DFT results

Crystal, Space group, Method, Result, measured
δ-LiAlO2, -, r²SCAN0, energy of formation -3.00 eV/atom, "LiAlO2 (P41212): formation enthalpy = -1190 kJ/mol (298 K, Kubaschewski's thermochemical tables)"
cesium mercury chloride Cs3HgCl5, "I4/mcm, #140", HSE06, computed band gap 4.05 eV, -
nickel gallium fluoride NiGaF6, "R-3, #148", r²SCAN+U, computed least direct gap 1.80 eV, -
copper aluminum telluride CuAlTe2, "I-42d, #122", HSEsol, computed least direct gap 2.24 eV; density 5.35 g/cm³; energy above competing phases -70 meV/atom, "band gap = 2.06 eV (chalcopyrite, 300 K), density = 5.5 g/cm³ (chalcopyrite)"
intermetallic Lu2ReRu3Al2, "Pn-3m, #224", r²SCAN, density 11.71 g/cm³; energy above competing phases 289 meV/atom; cohesive energy 5.56 eV/atom; states at Fermi level 0.90 per eV per atom, -
lanthanum magnesium manganese iodide La4MgMn4I, "P4/m, #83", PBE, net moment 1.15 μB/atom, -
antiperovskite K3OBr, -, PBE, computed band gap 0.90 eV, -
Cs2CdV2O6Cl2, "Cm, #8", r²SCAN, computed band gap 3.23 eV, -